When a C_N center in Hf2N2S (space group P-3m1, no. 164) (25% C) is calculated with HSE06, the calculated widest gap near the Fermi level is 0.466 eV, the calculated gap between filled and empty levels is 0.000 eV, the net spin moment of the cell is 0.920 μB and the largest spin moment on one atom is 0.414 μB. When a Si_Sn center in SnPbAg2Se4 (space group I-4, no. 82) (1 in 4) is calculated with PBEsol, the calculated widest gap near the Fermi level is 0.455 eV and the calculated gap between filled and empty levels is 0.455 eV. When a two-dimensional (2D) nanosheet of 1T-tantalum disulfide (5 layers) is calculated with PBE+D3(BJ), the work function is 5.09 eV. When TaS2 (P-3m1) is measured, the work function is 5.2 eV. When Fe2SbAsS2 (space group P-1) is calculated with PBEsol, the volume is 15.0 Å³/atom. When GaYSc6N8 (space group P-1, no. 2) is calculated with SevenNet-0 (machine-learned potential), the formation energy is -1.67 eV/atom. When the (110) facet of zinc-blende aluminum nitride (7.7 Å film) is calculated with PBE, the electron affinity is 3.17 eV. As measured, AlN (P63mc) has an electron affinity of 1.9 eV. We ran PBE+D3(BJ) on BiSbTe3 (space group C2/m, no. 12) and found that its formation energy is -0.17 eV/atom. We ran PBEsol on the (010) facet of Al2In2N3As (space group Cm, no. 8) (5.3 Å film) and found that its ionization potential is 5.09 eV.